DFT results

When C4H20Cl6Ir2O6 (space group P-1) is calculated with HSE06+D3(BJ), the calculated min. direct gap is 3.789 eV.
We ran HSE06+D3 on C2F6Zn (space group P21/c, monoclinic) (at 2 GPa) and found that its calculated min. direct gap is 7.642 eV.
We ran HSE06@PBE on powellite (CaMoO4) (+2% biaxial strain in the (001) plane) and found that its calculated min. direct gap is 5.233 eV. In the lab, unstrained CaMoO4 (tetragonal scheelite, I41/a) shows a band gap of 3.79 eV (powder, UV-vis diffuse reflectance).
We ran DD-PBE0+SOC on C18H12ClN3O3 (space group P-1, triclinic) and found that its calculated min. direct gap is 4.328 eV.
When AuAlTiSe4 (space group I-4, tetragonal) is calculated with HSE06, the calculated min. direct gap is 2.078 eV and the median photon energy of the optical transitions is 4.464 eV.
When LaFeO3 (space group Imma, orthorhombic) is calculated with ωB97X, the calculated min. direct gap is 8.524 eV and the max. atomic spin moment m_s is 4.126 μB. In the lab, LaFeO3 (orthorhombic perovskite, Pnma) shows an ordered moment of 4.6 μB (for Fe).
When C10H6S2 (space group P-1, triclinic) is calculated with vdW-DF2, the calculated min. direct gap is 2.398 eV.
When Cs4RbLiO2Se (space group P4/mmm, tetragonal) is calculated with optB88-vdW, the calculated min. direct gap is 0.808 eV.
We ran MN15-L on Al3Sc2In2N7 (space group I4/mmm, tetragonal) and found that its calculated min. direct gap is 1.388 eV.
When Pb4GeSe3Te2 (space group R-3m, rhombohedral) is calculated with PBE0, the calculated min. direct gap is 1.222 eV.
When SrB2PbO6 (space group R-3, rhombohedral) (-1.5% biaxial strain in the (0001) plane) is calculated with r2SCANh, the calculated min. direct gap is 4.282 eV.
We ran GW (G0W0@r2SCAN) on ordered Al2Se2Te0.5S0.5 (space group Pmm2, orthorhombic) and found that its calculated min. direct gap is 3.986 eV.
We ran DD-RSH-CAM on Pb2GeO4 (space group I4/mmm, tetragonal) and found that its calculated min. direct gap is 3.732 eV and its median photon energy of the optical transitions is 7.521 eV.
When KLaS2 (space group R-3m, rhombohedral) is calculated with LDA, the calculated min. direct gap is 2.688 eV.
We ran HSE06 on Bi2TeO6 (space group Aea2, orthorhombic) and found that its calculated min. direct gap is 2.784 eV and its median photon energy of the optical transitions is 8.306 eV.
When SrCdH4F8 (space group F222, orthorhombic) is calculated with r2SCAN, the calculated min. direct gap is 6.624 eV.
When scheelite CaWO4 is calculated with LC-ωPBE, the calculated min. direct gap is 11.22 eV.
We ran HSEsol on Sr3MoS6 (space group C2/m, monoclinic) and found that its calculated min. direct gap is 0.649 eV.
When La2NiCdO6 (space group R-3, rhombohedral) is calculated with LDA, the calculated min. direct gap is 1.128 eV.
We ran HISS+SOC on Cs2O (space group R-3m, rhombohedral) and found that its calculated min. direct gap is 2.730 eV.
We ran HSE06+D3(BJ) on C4H11NO2Te (space group Pmn21, orthorhombic) and found that its calculated min. direct gap is 4.046 eV and its hole conductivity effective mass (directional harmonic mean) is 1.464 m0.
We ran HSE06 on Sc2In3BN6 (space group P3m1, trigonal) and found that its calculated min. direct gap is 1.784 eV and its hole conductivity effective mass (directional harmonic mean) is 1.276 m0.
When AtIBr2 (space group Cmc21, orthorhombic) (at 2 GPa) is calculated with SOGGA11-X, the calculated min. direct gap is 2.431 eV.
We ran HSEsol on Bi3SbSeTe5 (space group Pm, monoclinic) (+1% biaxial strain in the (001) plane, other dimensions held) and found that its calculated min. direct gap is 0.525 eV.
We ran PBEsol on PbIn2Te4 (space group I422, tetragonal) (on the lattice of BaIn2Te4) and found that its calculated min. direct gap is 0.803 eV.
We ran HISS on MgZn2O3 (space group P3m1, trigonal) and found that its calculated min. direct gap is 3.863 eV. As measured, MgZn2O3 (alloy, P63mc) has a band gap of 3.99 eV (film, optical transmission).
When ZrSeTe (space group I212121, orthorhombic) is calculated with evGW0@r2SCAN, the calculated min. direct gap is 2.688 eV.
We ran r2SCAN on SnS (space group P63mc) (at 1.5 GPa) and found that its calculated min. direct gap is 0.924 eV. Experimentally, SnS (orthorhombic, Pnma) at ambient pressure has a smallest direct gap of 1.3 eV (bulk).
We ran HSE06+D3(BJ) on C6H16ClIN2Zn (space group C2/c, monoclinic) (at 2 GPa) and found that its calculated min. direct gap is 6.060 eV.
We ran optB86b-vdW on C14H8Se2 (space group P21/c, monoclinic) (-1% biaxial strain in the (100) plane) and found that its calculated min. direct gap is 2.311 eV.
We ran DD-RSH-CAM on Ga2Al2NP3 (space group Cm) (+1% biaxial strain in the (100) plane) and found that its calculated min. direct gap is 1.235 eV.
We ran HSE06+D3 on ordered In0.5Al0.5S0.25Te0.75 (space group P3m1, trigonal) (-1% biaxial strain in the (0001) plane) and found that its calculated min. direct gap is 1.379 eV, its E_strain is 1.674 meV per atom and its half-trace of the in-plane stress tensor (compression negative) is -0.857 GPa.